Calculated properties

tetragonal ordered Mg0.5Cd0.5Te [P-4m2]
functional: LDA
calculated widest gap near the Fermi level: 1.172 eV
calculated gap between filled and empty levels: 1.172 eV

trigonal Mg3Cd3SeTe5 [P3m1], Al_{Mg} (site 2 of 3), 1 in 9
functional: GGA-PBEsol
remark: doubtful
calculated widest gap near the Fermi level: 0.601 eV

AlN [R3m], Si substituting for Al, under +2.25% of biaxial strain in the (111) plane, 1 in 16
functional: PBEsol+D3
calculated widest gap near the Fermi level: 2.941 eV
calculated gap between filled and empty levels: 0.000 eV
expt.: undoped AlN (wurtzite, P63mc): band gap = 6.2 eV (298 K)

In2GaAl2As5 [Cm]
functional: PBE0@PBE
calculated widest gap near the Fermi level: 1.514 eV
calculated gap between filled and empty levels: 1.514 eV

monoclinic PdPt3S3Te [Pm]
functional: r²SCAN
calculated widest gap near the Fermi level: 0.204 eV
calculated gap between filled and empty levels: 0.204 eV

trigonal ordered WS0.5Se1.5 [P3m1], neutral S_{i}, 24-atom cell
functional: HSE06@PBE
calculated widest gap near the Fermi level: 1.018 eV
calculated gap between filled and empty levels: 1.018 eV

tetragonal Zr3GeO8 [I-42m], neutral Vac_{Zr} (4-fold site), 24-atom cell
functional: LDA
calculated widest gap near the Fermi level: 3.462 eV
calculated gap between filled and empty levels: 0.000 eV

trigonal WMoS2Te2 [P3m1]
functional: HSE06
calculated widest gap near the Fermi level: 0.940 eV
calculated gap between filled and empty levels: 0.940 eV

rhombohedral InGaAl2O6 [R3], neutral Ga_{Al} (site 2 of 2), 40-atom cell
functional: GGA-PBEsol
calculated widest gap near the Fermi level: 3.008 eV
calculated gap between filled and empty levels: 3.008 eV

skutterudite CeOs4P12
functional: LDA
calculated widest gap near the Fermi level: 0.210 eV
expt.: optical gap = 0.3 eV (filled skutterudite, optical)

tetragonal ScGa2AlN4 [P-42m], C_{N}, 25% C
functional: GGA-PBEsol
calculated widest gap near the Fermi level: 1.587 eV
calculated gap between filled and empty levels: 0.287 eV

cubic SrF2 [Fm-3m], In substituting for Sr, 1 in 8
functional: SCAN
calculated widest gap near the Fermi level: 3.849 eV
calculated gap between filled and empty levels: 0.696 eV

β-silicon nitride
functional: HSE06
calculated widest gap near the Fermi level: 5.675 eV
calculated gap between filled and empty levels: 5.675 eV
expt.: Si3N4 (amorphous): band gap = 5.0 eV (stoichiometric)

monoclinic Y2TaNbO8 [C2]
functional: rVV10
calculated widest gap near the Fermi level: 3.640 eV
calculated gap between filled and empty levels: 3.640 eV

Zn2PBr, Se_{P} in a sheet, 25% Se
functional: rev-vdW-DF2
remark: doubtful
calculated widest gap near the Fermi level: 0.755 eV

monoclinic LiH2N [C2]
functional: r²SCAN
calculated widest gap near the Fermi level: 3.765 eV
calculated gap between filled and empty levels: 3.765 eV

orthorhombic HfSnO4 [Cmmm]
functional: HSE06@PBE
calculated widest gap near the Fermi level: 3.886 eV
calculated gap between filled and empty levels: 3.886 eV

orthorhombic SnGeSi2O8 [Cmmm], Bi_{Ge}, 1 in 4
functional: GGA-PBEsol
calculated widest gap near the Fermi level: 0.957 eV
calculated gap between filled and empty levels: 0.000 eV

rhombohedral ordered PbS0.5Se0.5 [R-3m]
functional: GGA-PBE
calculated widest gap near the Fermi level: 0.230 eV
calculated gap between filled and empty levels: 0.230 eV
expt.: PbS0.5Se0.5 (alloy, Fm-3m): band gap = 0.33 eV (300 K)

MgC4H4O4 [C2], neutral H interstitial, 26-atom cell
functional: HSE06
calculated widest gap near the Fermi level: 3.849 eV
calculated gap between filled and empty levels: 2.569 eV
net spin moment of the cell: 1 μB
largest spin moment on one atom: 0.379 μB

WMoSe2Te2 [P3m1], Cr substituting for W, 1 in 4
functional: rev-vdW-DF2
remark: doubtful
calculated widest gap near the Fermi level: 0.641 eV
calculated gap between filled and empty levels: 0.641 eV

cubic ordered Sn0.125Si0.875 [P-43m], neutral Si_{Sn}, 64-atom cell
functional: revTPSS
calculated widest gap near the Fermi level: 0.255 eV
calculated gap between filled and empty levels: 0.255 eV

CsRbMnF6 [F-43m], Fe substituting for Mn, 1 in 4
functional: PBE0
remark: doubtful
calculated widest gap near the Fermi level: 4.425 eV

hexagonal silica [P6_322], F_{O} (site 2 of 2), 1 in 24
functional: revPBE
calculated widest gap near the Fermi level: 4.714 eV
calculated gap between filled and empty levels: 0.000 eV
expt.: undoped SiO2 (phase not stated): band gap = 9.0 eV (300 K)